Computed values

[DFT (r2SCAN)] Sr2HfTiO6 [C2/m, monoclinic]: mass density = 6.465 g cm⁻³, mean NN distance = 2.095 Å, lattice constant a = 9.776 Å, b = 5.651 Å, length of lattice vector c = 5.677 Å, lattice angle β of the conventional cell = 125.4 deg
[non-SCC DFTB (tight binding)] orthorhombic tridymite (silica) [C222_1, orthorhombic], +3% strain applied along the [010] axis: elastic strain energy = 3.290 meV atom⁻¹, uniaxial normal stress (compression negative) = 2.750 GPa
[DFT-PBEsol] ScPb2BiO6 [Amm2, orthorhombic]: mean atomic volume = 15 Å3/atom
[DFT (r2SCAN)] WC-type tantalum carbide [P-6m2, hexagonal]: mean atomic volume = 12 Å3/atom; vs observed: TaC (Fm-3m): volume = 11.04 Å³/atom (diffraction)